## La2YCoBi intermetallic in P4/mmm
r²SCAN+rVV10 results
V/N: 28.3 Å^3/atom

## rubidium calcium indium chloride (RbCaInCl4) in I4mm
r²SCAN+rVV10 results
V/N: 31.9 Å^3/atom

## Y2IrPd3Ge4 in P-4m2
r2SCAN results
V/N: 18.0 Å^3/atom

## thallium calcium osmium oxide (Tl3Ca2OsO6) in C2/m
r2SCAN results
V/N: 15.6 Å^3/atom

## Mg5ZrPd4 in P4/mmm
r2SCAN results
V/N: 17.1 Å^3/atom

## Ca9In3N2 in P-3m1
r2SCAN results
V/N: 26.8 Å^3/atom

## cadmium gold oxide (CdAu2O4) in I4_1/a
r2SCAN results
V/N: 12.7 Å^3/atom

## KTlCuBr4 in P-1
r²SCAN+U+rVV10 results
V/N: 30.6 Å^3/atom

## KAsO3 (potassium metaarsenate) in P-1
r2SCAN results
V/N: 17.6 Å^3/atom
experiment: KAsO3 (P21/c): volume 17.39 Å³/atom (300 K, diffraction)

## Nb2Ga3Al3 intermetallic in P-4m2
r2SCAN results
V/N: 15.6 Å^3/atom

## Cs2Sn2As2Se in C2/m
r²SCAN+rVV10 results
V/N: 36.5 Å^3/atom

## C10H8CuN2O6PV in P-1
r²SCAN+rVV10 results
V/N: 10.4 Å^3/atom